| compound | symmetry | method | cell volume per atom [A^3/atom] | measured |
|---|---|---|---|---|
| Ni2Ru | Immm | OFR2 | 11 | - |
| CuPt-ordered InGaP2 | R3m | HSE06+D3 | 22 | - |
| LiSbTeO6 | P-31c | r2SCAN meta-GGA | 12 | - |
| SrZn5 | P6/mmm | r2SCAN meta-GGA | 18 | SrZn5 (Pnma): volume 19.59 Å³/atom (diffraction) |
| Sr3CdO4 | Pm-3m | r2SCAN+rVV10 | 16 | - |
| RbPrO2 | R-3m | r2SCANh | 19 | - |
| SrCu4As2 | R-3m | r2SCAN+rVV10 | 17 | volume 17.08 Å³/atom (diffraction) |
| Magnéli phase W10O29 | - | r2SCAN+U | 14 | volume 13.67 Å³/atom (diffraction) |
| CuGa3As2Te2 | P-4m2 | HSEsol | 24 | - |
| ZnGa2GeN4 | Pmn21 | r2SCAN+rVV10 | 11 | - |
| BaSrAuN | Cmcm | r2SCANh | 26 | - |
| HfTeSe4 | P2/m | HSE06+D3 | 25 | - |
| Cs2Li2SiO4 | P-1 | r2SCAN meta-GGA | 16 | - |
| Y4As3S | I4/mmm | r2SCAN+rVV10 | 24 | - |
| SrGa2As2O7 | R32 | HSE06 hybrid DFT | 16 | - |
| B1 ScS | - | r2SCAN meta-GGA | 18 | volume 17.23 Å³/atom (diffraction) |